In experiments on ZrCo (Pm-3m), the bulk modulus is 140 GPa (polycrystal, 296 K, ultrasonic). When CsCl-type zirconium cobalt is calculated with r2SCAN meta-GGA, the bulk modulus is 133 GPa.